Computed values

When the (0 1 0) face of AgBi2O3F (space group P21/m) (8.9 Å film) is calculated with HSEsol+SOC, the ionization energy is 5.94 eV. We ran SCAN+rVV10 on the (100) surface of CuIrS2 (space group C2/m) (11.7 Å film) and found that its ionization energy is 4.07 eV. We ran DFT (r2SCAN) on the (0 1 0) face of K2ZrF6 (space group C2/c) (11.4 Å film) and found that its ionization energy is 7.55 eV. When the (1 0 0) face of K2CdCl4 (space group C2/m) (5.7 Å film) is calculated with DFT (LDA), the ionization energy is 6.12 eV. When the (1 0 0) face of Hg2ZnSTe2 (space group I-4m2) (4.3 Å film) is calculated with HSEsol, the ionization energy is 5.59 eV. When a sheet of Nb2W2O11 (space group R-3m) (2 layers) is calculated with r2SCAN+D3(BJ), the ionization energy is 9.33 eV. When the (0 1 0) face of Sr2N2Cl (space group C2/c) (4.1 Å film) is calculated with hybrid DFT (HSE06), the ionization energy is 1.79 eV. When the (1 1 0) face of Cd2ZnSSe2 (space group Cmc21) (18.6 Å film) is calculated with HISS, the ionization energy is 6.40 eV. When the (1 0 0) face of SrZn2P2 (space group I4/mmm) (11.7 Å film) is calculated with DFT (r2SCAN), the ionization energy is 3.86 eV. When SrZn2P2 (P-3m1) is measured, the ionisation energy is 5 eV (powder, photoelectron yield spectroscopy). We ran DFT (LDA) on the (010) surface of In5NP3As (space group Cm) (4.0 Å film) and found that its ionization energy is 5.60 eV. We ran HSEsol on the (0 1 0) face of Hg2InSe (space group C2/m) (10.2 Å film) and found that its ionization energy is 4.69 eV. We ran r2SCAN-L on a two-dimensional crystal of InSnSe3 and found that its ionization energy is 5.78 eV. We ran r2SCAN+D3(BJ) on the (10-10) face of MgZn2O3 (space group P-3m1) (7.8 Å film) and found that its ionization energy is 6.28 eV. We ran rev-vdW-DF2 on the (1 0 0) face of ordered InP0.5As0.5 (space group Pmn21) (10.6 Å film) and found that its ionization energy is 5.10 eV. When the (100) surface of H2MnOCl2 (space group Pnma) (8.9 Å film) is calculated with N12, the ionization energy is 5.48 eV. When a two-dimensional crystal of Bi2Sb2S3Se3 is calculated with DFT-PBEsol (remark: doubtful), the ionization energy is 5.57 eV.